Computed values

Calculations on TaTiMo5Pd (Immm) with WC yield a density of states within about 0.2 eV of the Fermi energy of 0.991 states/eV per atom. With r2SCAN+rVV10, we obtain for perovskite SrVO3 a density of states within about 0.2 eV of the Fermi energy of 0.325 states/eV per atom. Calculations on NbPt2Al (Fm-3m) with BLYP yield a density of states within about 0.2 eV of the Fermi energy of 0.787 states/eV per atom and a ⟨vF⟩ of 4.323 10⁵ m/s. Calculations on HfTiNi2Si2 (Amm2) (-1.5% isotropic strain within the (001) plane) with DFT-r2SCAN yield a density of states within about 0.2 eV of the Fermi energy of 0.484 states/eV per atom, an energy difference ΔE with respect to the unstrained lattice of 4.750 meV/atom and an average in-plane normal stress (+ tensile, − compressive) of -3.614 GPa. With DFT (LDA), we obtain for Nb5Cu2 (I4/mmm) a density of states within about 0.2 eV of the Fermi energy of 0.971 states/eV per atom. With DFT-PBEsol, we obtain for Zr5N4 (R-3m) (at 5 GPa) a density of states within about 0.2 eV of the Fermi energy of 0.488 states/eV per atom. Calculations on Cr3Si-type V3Pt (at 6 GPa) with vdW-DF-cx yield a density of states within about 0.2 eV of the Fermi energy of 1.420 states/eV per atom. With DFT (LDA), we obtain for Zr3Ti3GaBi2 (P-62m) (+2.4% isotropic strain within the (0001) plane) a density of states within about 0.2 eV of the Fermi energy of 0.478 states/eV per atom. With DFT-PBEsol, we obtain for Sr4In3Al (Pmm2) a density of states within about 0.2 eV of the Fermi energy of 0.569 states/eV per atom. With optB86b-vdW, we obtain for 1T-Nb2CS2 (at 1.5 GPa) a density of states within about 0.2 eV of the Fermi energy of 0.292 states/eV per atom. Calculations on V2NbCo3 (P4/mmm) with DFT-HSE06 (remark: doubtful: it relaxed to a cell whose proportions differ from the given one's by over 8%) yield a density of states within about 0.2 eV of the Fermi energy of 0.277 states/eV per atom, a DOS spin polarization near EF of 46.19 %, a Hill shear modulus of 100.8 GPa, a Young's modulus (Voigt–Reuss–Hill average) of 254.2 GPa, a C11 of 283.8 GPa and a C12 of 125.6 GPa. With DFT (LDA), we obtain for MnPtS2 (R-3m) a density of states within about 0.2 eV of the Fermi energy of 0.450 states/eV per atom, a ⟨vF⟩ of 3.945 10⁵ m/s, a DOS spin polarization near EF of 38.61 %, a largest local magnetic moment (spin contribution) of 1.750 μB and an orbital moment of the most magnetic element of 0.020 μB. Calculations on Ti4NiGaN2 (P-6m2) with LAK yield a density of states within about 0.2 eV of the Fermi energy of 0.630 states/eV per atom. With DFT-r2SCAN, we obtain for Sn2Pb3Si3 (Amm2) (-1.5% isotropic strain within the (001) plane) (remark: doubtful: the k-mesh, or the interpolation on it, may be too coarse) a density of states within about 0.2 eV of the Fermi energy of 0.114 states/eV per atom. With rev-vdW-DF2, we obtain for Ti2WP2 (P4/mbm) (with the lattice vectors of Ti2WB2) a density of states within about 0.2 eV of the Fermi energy of 0.526 states/eV per atom. Calculations on Lu3CP (Cmcm) with r2SCAN-L yield a density of states within about 0.2 eV of the Fermi energy of 0.694 states/eV per atom. With DFT-r2SCAN, we obtain for Co2Zn2GaSn (Amm2) a density of states within about 0.2 eV of the Fermi energy of 0.503 states/eV per atom. With revTPSS, we obtain for InSc2Ni (P4/mmm) a density of states within about 0.2 eV of the Fermi energy of 0.594 states/eV per atom and a ⟨vF⟩ of 4.461 10⁵ m/s. Calculations on HgGe2SnSe4 (Cmmm) (on the lattice of HgGe2SnS4) with DFT-HSE06 yield a density of states within about 0.2 eV of the Fermi energy of 0.128 states/eV per atom. Calculations on Ba2CuO2ClBr (I4mm) (with the lattice vectors of Sr2CuO2ClBr) with GAM yield a density of states within about 0.2 eV of the Fermi energy of 0.128 states/eV per atom. With DFT-PBEsol, we obtain for SrNiGe2 (Cmcm) (+1.2% isotropic strain within the (010) plane) a density of states within about 0.2 eV of the Fermi energy of 0.526 states/eV per atom, an energy difference ΔE with respect to the unstrained lattice of 1.772 meV/atom and an average in-plane normal stress (+ tensile, − compressive) of 1.304 GPa. With DFT-r2SCAN, we obtain for γ-Cu3Sn (Fm-3m) (at 4 GPa) a density of states within about 0.2 eV of the Fermi energy of 0.197 states/eV per atom and a ⟨vF⟩ of 13.11 10⁵ m/s. Calculations on Mo2ReSSe5 (Cm) (at 8 GPa) with DFT (LDA) yield a density of states within about 0.2 eV of the Fermi energy of 0.403 states/eV per atom. With DFT-r2SCAN, we obtain for PdPt4 (C2/m) (+0.5% strain applied along the [010] axis) a density of states within about 0.2 eV of the Fermi energy of 1.795 states/eV per atom, an energy difference ΔE with respect to the unstrained lattice of 0.220 meV/atom and a uniaxial stress (tension positive) of 0.735 GPa. Calculations on Sr2AuAl (Amm2) with mBEEF yield a density of states within about 0.2 eV of the Fermi energy of 0.704 states/eV per atom and a ⟨vF⟩ of 4.164 10⁵ m/s. With r2SCAN+SOC, we obtain for D019 Fe3Ge a density of states within about 0.2 eV of the Fermi energy of 0.532 states/eV per atom, a largest local magnetic moment (spin contribution) of 2.516 μB and a maximum absolute local orbital moment of 0.049 μB. Experiment gives it an ordered moment of 2 μB (hexagonal kagome, Mn3Sn type, for Fe). Calculations on Hf2Se (P6_3/mmc) with DFT-PBEsol yield a density of states within about 0.2 eV of the Fermi energy of 0.395 states/eV per atom, a Hill shear modulus of 75.06 GPa, a Young's modulus (Voigt–Reuss–Hill average) of 188.2 GPa, a C11 of 190.7 GPa, a C12 of 76.41 GPa and a C13 of 89.66 GPa. With r2SCAN+D3(BJ), we obtain for TaTi2Se6 (C2/m) a density of states within about 0.2 eV of the Fermi energy of 0.400 states/eV per atom. Calculations on Pb2SnZnSe4 (P4/mmm) (on the lattice of Pb2SnZnS4) with rSCAN yield a density of states within about 0.2 eV of the Fermi energy of 0.073 states/eV per atom. Calculations on ZrTaNi2Ge4 (P4mm) (+3.6% shear strain between [001] and [100]) with DFT-PBEsol yield a density of states within about 0.2 eV of the Fermi energy of 0.751 states/eV per atom, an energy difference ΔE with respect to the unstrained lattice of 6.717 meV/atom and a τ_shear of 3.946 GPa. Calculations on HfVAg (P4/nmm) with r2SCAN+SOC yield a density of states within about 0.2 eV of the Fermi energy of 0.957 states/eV per atom. Calculations on Mn2Pd2Ni3 (C2/m) with DFT-r2SCAN yield a density of states within about 0.2 eV of the Fermi energy of 0.613 states/eV per atom, a DOS spin polarization near EF of -61.21 % and a largest local magnetic moment (spin contribution) of 3.905 μB.